Calculated properties

lead tin titanium oxide (Pb<sub>2</sub>SnTiO<sub>6</sub>) (space group No. 99) was studied in LAK, where its atomic volume equals 13.6 A^3/atom.

Within PBE+D3(BJ), In<sub>4</sub>TeSe<sub>2</sub>S (space group No. 160) is found to have an atomic volume of 29.7 A^3/atom.

Li2Fe3TeO8 (space group P63mc) was studied in r2SCAN meta-GGA (remark: doubtful: the cell isn't fully relaxed), where its atomic volume equals 10.5 A^3/atom.

Within DFT (PBE), Yb (space group No. 194) (remark: doubtful) is found to have an atomic volume of 34.2 A^3/atom. Experiment gives Yb (Fm-3m) a volume of 41.28 Å³/atom (diffraction).

Within rigid-ion Morse (force field), cubic BaTiO<sub>3</sub> (ε<sub>biax</sub> = +1.6% in the (110) plane) is found to have an atomic volume of 13.1 A^3/atom. When unstrained BaTiO3 (Pm-3m) is measured, the volume is 13.14 Å³/atom (298 K, diffraction).

TiRu3Al6 (space group Amm2) (+1% biaxial strain in the (010) plane) was studied in DFT (PBEsol), where its atomic volume equals 14.2 A^3/atom.

the Ta-W-Ag compound Ta<sub>3</sub>W<sub>4</sub>Ag (space group No. 6) (at 5 GPa) was studied in EAM (force field), where its atomic volume equals 16.6 A^3/atom.

orthorhombic V<sub>2</sub>O<sub>5</sub> (space group No. 59) was studied in MACE-MPA-0 (machine-learned potential) (remark: doubtful: it relaxed to a cell whose proportions differ from the given one's by over 8%), where its atomic volume equals 14.3 A^3/atom. Experiment gives it a volume of 12.91 Å³/atom (diffraction).

WMo3S8 (space group Pmm2) (+2% biaxial strain in the (010) plane) was studied in GFN1-xTB (tight binding) (remark: doubtful: it relaxed to a cell whose proportions differ from the given one's by over 8%), where its atomic volume equals 18.2 A^3/atom.

In<sub>2</sub>AlP<sub>2</sub>Sb (space group No. 119) was studied in PW91, where its atomic volume equals 27.5 A^3/atom.

Within DFT (PBEsol), gold yttrium selenide (AuYSe<sub>2</sub>) (space group No. 156) is found to have an atomic volume of 26.0 A^3/atom.

scandium niobium selenide (ScNbSe<sub>4</sub>) (space group No. 187) was studied in PBE+D3(BJ), where its atomic volume equals 22.1 A^3/atom.